{"formula": "Fr2CuBr5", "sg": "P4/mmm", "xc": "MS2", "remark": "doubtful: it includes the strain energy of another functional's geometry", "ΔEf [eV per atom]": -1.10}
{"formula": "Ni3Co", "sg": "I4/mmm, tetragonal", "case": "keeping the PtNi3 lattice", "xc": "HSE", "remark": "doubtful: the cell isn't fully relaxed", "total magnetic moment per atom [μB/atom]": 1.21, "lab value": "unstrained Ni3Co (alloy, Fm-3m): saturation moment per atom 0.9625 μB (magnetic induction)"}
{"formula": "Al2Ga3P4Sb", "sg": "Imm2, orthorhombic", "case": "biaxially strained by +1.5% in the (001) plane", "xc": "GGA-PBEsol", "cell volume per atom [Å^3/atom]": 22.1}
{"formula": "AlGaPd2Co2Mn2", "sg": "P-4m2, tetragonal", "xc": "PET-OMat-S (machine-learned potential)", "remark": "without LO-TO splitting", "highest optical phonon frequency at Γ [cm-1]": 305}